First-principles data

WMoS2Se2 (Cm), nanosheet, layer count 1 by HSE06@PBE => ionisation energy 5.59 eV
monoclinic SrCrO4(001) slab, 3.4 Å thick layer by GGA-PBE (remark: doubtful) => ionisation energy 7.05 eV
trirutile Li2TiF6(001) slab, 17.8 Å thick layer by GGA-PBEsol => ionisation energy 8.33 eV
w-BN(10-10) slab, 4.4 Å thick layer by LDA => ionisation energy 6.06 eV
In2GaAs3 (P3m1), (11-20) surface, 4.2 Å film by PBE+D3(BJ) => ionisation energy 5.01 eV
Ga3In2Sb5(11-20) slab (R3m), 4.4 Å thick layer by LDA => ionisation energy 4.92 eV
WMoO6 (Pmc21), sheet, 2 layers by LDA (remark: doubtful) => ionisation energy 9.07 eV
BaSrTiO4(100) slab (I4mm), 9.8 Å thick layer by GGA-PBE => ionisation energy 3.70 eV
GaAl2P2N (Imm2), (100) surface, 7.2 Å film by GGA-PBEsol => ionisation energy 5.22 eV
ScN, slab model of the (001) surface, thickness ≈ 14 Å, In substituted for the outermost Sc by WC => ionisation energy 4.11 eV
Mg3Zn2O5(110) slab (I4/mmm), 8.5 Å thick layer by WC => ionisation energy 4.64 eV
ZnO(10-10) slab, 5.7 Å thick layer by GGA-PBE => ionisation energy 5.84 eV [measured: ionisation energy = 8 eV ((10-10) face)]
diamond (C), (110) slab, 18.9 Å thick hydrogen-passivated film by vdW-DF-cx => ionisation energy 3.08 eV
Ga3NPAs(11-20) slab (P3m1), 5.6 Å thick layer by GGA-PBE => ionisation energy 5.19 eV
SnO, nanosheet by HSE06 => ionisation energy 6.08 eV
LiH(110) slab (Fm-3m), 8.5 Å thick layer by LDA => ionisation energy 4.51 eV
wurtzite GaAs (P63mc), (10-10) surface, 3.5 Å film by GGA-PBEsol => ionisation energy 5.32 eV [measured: GaAs (F-43m): ionisation energy = 5.5 eV (sum of gap and electron affinity)]
AlN(10-10) slab, 8.1 Å thick layer by PBE0@PBE => ionisation energy 6.92 eV [measured: AlN (P63mc): ionisation energy = 9.5 eV (air-exposed epitaxial film, unchanged after sputter and anneal, synchrotron ARUPS)]
chalcopyrite LiGaTe2(110) slab (I-42d), 6.8 Å thick layer by GGA-PBE => ionisation energy 5.56 eV
AsSbCl3I3 (P3), nanosheet, 2-layer slab by HSE06 (remark: doubtful) => ionisation energy 7.43 eV
t-HfO2(100) slab, 5.4 Å thick layer by rVV10 => ionisation energy 4.93 eV
AlPO4(001) slab (P21), 9.0 Å thick layer by PBE+D3(BJ) => ionisation energy 7.82 eV
Ge3N4, slab model of the (0001) surface, thickness ≈ 8 Å, P substituted for the outermost N by GGA-PBE => ionisation energy 5.72 eV
Cd3SSe2(110) slab (Cmc21), 4.2 Å thick layer by LAK => ionisation energy 6.30 eV